* BaGeN2 [Cmce, orthorhombic]: r²SCAN crystal density 5.96 g/cm³, E_hull (compound itself excluded from the hull) -87 meV/atom, cohesive energy of the solid 4.56 eV per atom
* Pd5InP [P4/mmm, tetragonal]: GGA-PBEsol minimum eigenvalue of the electron-phonon resistivity tensor ρ_e-ph at 300 K 8.38 uOhm cm, resistivity anisotropy ρ_max/ρ_min 1.68, phonon contribution to the electrical resistivity at 77 K (Ziman formula) 1.94 uOhm cm, relative temperature coefficient of the electron-phonon resistivity, d(ln ρ)/dT, at 300 K 0.362 % per K, Drude scattering time τ at 300 K 37.2 fs, ħω_p (PBEsol) 3.38 eV
* Sr5Mg6Hg4P10 [C2/m, monoclinic]: r²SCAN formation enthalpy -0.9 eV per atom
* PbV2O6 [R3m]: r²SCAN total magnetic moment per atom 0.0 Bohr magnetons per atom
* OsP3 [Pnma, orthorhombic]: r²SCAN volume 16 A^3/atom
* Hg2SO4 [P2/c]: r²SCAN+D4 volume 17 A^3/atom; vs experimental value: volume 16.61 Å³/atom (diffraction)
* Sr4ON2 [C2/m, monoclinic]: r²SCAN+rVV10 formation enthalpy -1.3 eV per atom
* CaPd3Be [Pm-3m]: r²SCAN formation enthalpy -0.6 eV per atom
* CaPd2Si2 [I4/mmm, tetragonal]: r²SCAN volume 17 A^3/atom
* LuNbN2 [P63/mmc, hexagonal], temperature: 300: Boltzmann equation in PET-MAD (on a structure that the potential relaxed and DFT didn't) isotropic average of the lattice thermal conductivity κ_l at 300 K from MLP-based BTE calculations 63.20 W/(m K), κ_ph at 300 K along the most thermally conductive direction, from the BTE using a machine learning potential (MLP) 79.70 W/(m K), phonon thermal conductivity κ_ph in the direction where it is lowest, from the Boltzmann equation with an ML potential at 300 K 30.4 W/(m K), ratio of maximum to minimum directional lattice thermal conductivity at 300 K from the Boltzmann transport equation with a machine learning interatomic potential 2.62, average isotopically pure lattice thermal conductivity at 300 K (BTE, machine-learning potential) 63.40 W/(m K), average phonon linewidth-to-frequency ratio at 300 K from the Boltzmann transport equation with a machine-learned interatomic potential 0.5 %
* Sn4Sb3 [C2/m, monoclinic]: r²SCAN r2SCAN resistivity of a square wire of width 8 nm at 300 K 27.7 uOhm cm
* PbTiGeO5 [P1, triclinic]: r²SCAN formation enthalpy -2.3 eV per atom
* Zr3Ru2Pd [P-3m1, trigonal], wavelength: 633, thickness: 10: GGA-PBE lowest principal plasma energy 3.87 eV, R(633 nm) 52 %, plasmonic quality factor −ε_1/ε_2 at 633 nm 0.01, L* value 75, red–green coordinate a* 4, CIE 1976 colour parameter b* -2
* TaVN2 [P-6, hexagonal]: GGA-PBEsol crystal density 10.48 g/cm³, total density of states (TDOS) at E_F 0.22 per eV per atom
* LuPdAgSn [F-43m, cubic]: r²SCAN formation enthalpy -0.6 eV per atom
* Nb5GaSb2 [I4/mcm, tetragonal]: r²SCAN volume 18 A^3/atom
* Ca3O2(OH)2 [P63mc, hexagonal], start: r²SCAN: G0W0@r²SCAN smallest vertical quasi-particle gap at the G₀W₀ level with an r²SCAN reference 6.88 eV, energy difference between the lowest direct and fundamental quasiparticle gaps (G₀W₀, r²SCAN starting point) 0.00 eV
* Rb6(TeO3)TeF2 [R3m, rhombohedral]: r²SCAN total magnetic moment per atom 0.0 Bohr magnetons per atom
* HfRh [Pm-3m]: r²SCAN formation enthalpy -0.9 eV per atom; vs experimental value: formation enthalpy -192 kJ/mol (give or take 0.023)
* Y2In4O9 [P-3c1, trigonal]: r²SCAN formation enthalpy -2.5 eV per atom
* chalcopyrite-type silver iron sulfide: r²SCANh band gap calculated with the r2SCANh hybrid functional 1.63 eV, difference between the direct and fundamental band gaps (r2SCANh) 0.29 eV; vs experimental value: AgFeS2 (I-42d): band gap 0.88 eV (nanostructure, optical measurements on nanowire ensembles)
* CsTmS2 [P63/mmc, hexagonal]: r²SCAN (remark: 4f levels left out) calculated band gap E_g 2.6 eV
* Pt7Al [P4/mmm]: isotropic Eliashberg theory in PBEsol superconducting T_c within the isotropic approximation to Eliashberg theory 0.8 K
* BaMoOsP2 [I-4m2]: r²SCAN formation enthalpy -0.7 eV per atom